Computed values

LaAgSeSO8 [P3m1] (+1.2% biaxial strain in the (0001) plane) was studied in PBEsol, where its mean atomic volume equals 15.7 Å³ per atom. Within PET-OMat-S (machine-learned potential), EuSrTi2O6 [I-42m] is found to have a mean atomic volume of 12.2 Å³ per atom. MoTaS2Se2 [P-6m2] was studied in rev-vdW-DF2, where its mean atomic volume equals 19.9 Å³ per atom. Nb7Ni [R-3m] (+0.5% uniaxial strain along [11-20]) was studied in PBEsol, where its mean atomic volume equals 16.7 Å³ per atom. Pt3SSe5 [P31m] (+1.5% uniaxial strain along [11-20]) was studied in CHGNet 0.3.0+D3(BJ) (machine-learned potential) (remark: doubtful: it relaxed to a cell whose proportions differ from the given one's by over 8%), where its mean atomic volume equals 18.9 Å³ per atom. Within r2SCAN, YScTi2V2Ir4 [C222] (-4.5% biaxial strain in the (001) plane) is found to have a mean atomic volume of 17.5 Å³ per atom. Within GFN1-xTB (tight binding), Si7C6Ge [R3m] is found to have a mean atomic volume of 13.1 Å³ per atom. Within PBEsol, Ru4CoNi3 [Imm2] is found to have a mean atomic volume of 12.0 Å³ per atom. Within GFN1-xTB (tight binding), ReMo3SSe7 [Pm] (remark: doubtful: it relaxed to a cell whose proportions differ from the given one's by over 8%) is found to have a mean atomic volume of 19.5 Å³ per atom. L12 Ni3Sn (-1% biaxial strain in the (001) plane) was studied in PBEsol, where its mean atomic volume equals 12.3 Å³ per atom. In the lab, unstrained Ni3Sn (Pm-3m) shows a volume of 13.03 Å³/atom (diffraction). Within HSE06, BiNbO4 [Cmc21] is found to have a mean atomic volume of 13.9 Å³ per atom. Experimentally, BiNbO4 (P-1) has a volume of 13.55 Å³/atom (diffraction). zirconium silicate [R-3m] was studied in LDA, where its mean atomic volume equals 9.2 Å³ per atom. In experiments on ZrSiO4 (I41/amd), the volume is 10.94 Å³/atom (diffraction).